formula	space group	system	experiment	method	remark	result
ZnSe	R3m	-	ZnSe (F-43m): shear modulus = 29 GPa (polycrystal, 298 K), Young's modulus = 67.2 GPa (polycrystal, 298 K, chemical vapour deposited); ZnSe (phase not stated): hole mass = 0.6 m_e (300 K, zincblende and wurtzite not distinguished)	optB88-vdW	-	hole conductivity effective mass (directional harmonic mean) 0.247 mₑ; VRH shear modulus G 25.71 GPa; Young's modulus E in the Hill approximation 68.26 GPa; elastic constant C11 99.24 GPa; elastic constant C12 52.81 GPa
Na2ZnSnSe4	I-42m	-	-	PBEsol	-	hole conductivity effective mass (directional harmonic mean) 0.588 mₑ
Pb2CN2Cl2	C2/m	-	-	optB86b-vdW+U+SOC	-	hole conductivity effective mass (directional harmonic mean) 0.610 mₑ
SrRuO3	P21/m	-	SrRuO3 (Pnma): shear modulus = 60.1 GPa (sound velocities), Young's modulus = 161 GPa (sound velocities), Poisson's ratio = 0.343 (polycrystal, 97% dense, ultrasonic pulse-echo), longitudinal speed of sound = 6.312 km/s (polycrystal, 295 K, experimental column of Table IV)	PBEsol	-	hole conductivity effective mass (directional harmonic mean) 1.491 mₑ; VRH shear modulus G 71.63 GPa; Young's modulus E in the Hill approximation 183.8 GPa; ν (Hill average) 0.283; longitudinal sound velocity vl (polycrystalline) 6.090 km/s
GeP2O6F2	P-3	-	-	r2SCAN+D3(BJ)	doubtful	hole conductivity effective mass (directional harmonic mean) 3.016 mₑ
fluorite CaF2	-	(110)-plane biaxial strain: -1.5%	-	LDA	-	hole conductivity effective mass (directional harmonic mean) 1.758 mₑ; ΔE vs. the undeformed cell 3.224 meV atom⁻¹; average in-plane stress (σxx + σyy)/2 (tensile > 0) -2.672 GPa
cubic CsPbBr3	Pm-3m	uniaxially strained by -0.5% along [110]	unstrained CsPbBr3 (Pnma): hole mass = 0.24 m_e (single crystal, angle-resolved photoelectron spectroscopy)	SCAN	-	hole conductivity effective mass (directional harmonic mean) 0.164 mₑ; ΔE vs. the undeformed cell 0.055 meV atom⁻¹; uniaxial stress (tension positive) -0.074 GPa
Rb3KZn2Pb2	Pm	(001)-plane biaxial strain: -2.25%, cell clamped out of plane	-	r2SCAN	-	hole conductivity effective mass (directional harmonic mean) 1.196 mₑ; ΔE vs. the undeformed cell 4.065 meV atom⁻¹; average in-plane stress (σxx + σyy)/2 (tensile > 0) -0.703 GPa
BaCaAl4Se4Te4	C222	-0.75% uniaxial strain along [010]	-	r2SCAN	-	hole conductivity effective mass (directional harmonic mean) 0.637 mₑ; ΔE vs. the undeformed cell 0.218 meV atom⁻¹; uniaxial stress (tension positive) -0.281 GPa
Al7As4Sb3	R3	+2.4% uniaxial strain along [0001], other dimensions held	-	LDA	-	hole conductivity effective mass (directional harmonic mean) 0.194 mₑ
C2H12B2N2	P21/c	-	-	r2SCAN+D4+SOC	-	hole conductivity effective mass (directional harmonic mean) 1.989 mₑ
InTaO4	Cmcm	(001)-plane biaxial strain: -2.4%	-	AM05	-	hole conductivity effective mass (directional harmonic mean) 1.439 mₑ
Ge5S2SeTe2	C2/m	-	-	r2SCAN	doubtful: the gap is so narrow that the bands may be inverted	hole conductivity effective mass (directional harmonic mean) 0.028 mₑ
CuGaSi2O6	R3	external pressure of 10 GPa	-	r2SCAN	doubtful	hole conductivity effective mass (directional harmonic mean) 4.457 mₑ
BaSiSb2O8	C2/m	in the BaSiP2O8 lattice	-	r2SCAN	doubtful	hole conductivity effective mass (directional harmonic mean) 1.191 mₑ
C18H15IF3NO	P1	-	-	HSE06+D3(BJ)	doubtful	hole conductivity effective mass (directional harmonic mean) 3.095 mₑ
BaTl2Se2O8	R-3m	shear strain of +1.8% between the [0001] and [11-20] directions	-	HSE06	doubtful	hole conductivity effective mass (directional harmonic mean) 2.508 mₑ
CsLuCl2Br2	R3m	external pressure of 1 GPa	-	rev-vdW-DF2	-	hole conductivity effective mass (directional harmonic mean) 1.488 mₑ
Pb3Cd2Se5	R-3m	-	-	BLYP	-	hole conductivity effective mass (directional harmonic mean) 0.287 mₑ
orthorhombic tridymite (SiO2)	C2221	-	-	M11-L	doubtful	hole conductivity effective mass (directional harmonic mean) 2.380 mₑ
C10H24Cu2N4O8	P-1	at 2 GPa	-	MVS	not the ground state; doubtful	hole conductivity effective mass (directional harmonic mean) 3.200 mₑ
Ga4Al3InAs6Sb2	Cm	+2.4% strain along the [100] axis, no transverse cell relaxation	-	r2SCAN	-	hole conductivity effective mass (directional harmonic mean) 0.150 mₑ; ΔE vs. the undeformed cell 5.300 meV atom⁻¹; uniaxial stress (tension positive) 2.849 GPa
K2NiF4-type Ca2GeO4	I4/mmm	(001)-plane biaxial strain: +1.5%	-	TASK	-	hole conductivity effective mass (directional harmonic mean) 1.366 mₑ
Li2SrO2	P-3m1	-	-	WC	-	hole conductivity effective mass (directional harmonic mean) 1.058 mₑ
NaAuSe	Cmme	-	-	N12	-	hole conductivity effective mass (directional harmonic mean) 0.942 mₑ; VRH shear modulus G 7.64 GPa; Young's modulus E in the Hill approximation 20.70 GPa; ν (Hill average) 0.354; longitudinal sound velocity vl (polycrystalline) 2.325 km/s
C2HCl5	Pnma	external pressure of 1 GPa	-	r2SCAN+D3(BJ)	-	hole conductivity effective mass (directional harmonic mean) 2.941 mₑ
ordered Mg0.75Cd0.25O	Cmmm	-	-	LDA+U	doubtful	hole conductivity effective mass (directional harmonic mean) 1.000 mₑ
Mg2CdZnO4	P3m1	-	-	rSCAN	-	hole conductivity effective mass (directional harmonic mean) 1.093 mₑ
BePb5S4Te2	P3m1	-	-	r2SCAN	-	hole conductivity effective mass (directional harmonic mean) 1.669 mₑ
Be2Hg3Se2Te3	R3m	-	-	MGGAC	-	hole conductivity effective mass (directional harmonic mean) 0.284 mₑ
Ga2Al3B3N8	P-6m2	-	-	v2-sregTM	-	hole conductivity effective mass (directional harmonic mean) 0.535 mₑ; 50th-percentile optical transition energy 6.677 eV
CIN	R3m	-	-	HSE06+D3	doubtful	hole conductivity effective mass (directional harmonic mean) 2.038 mₑ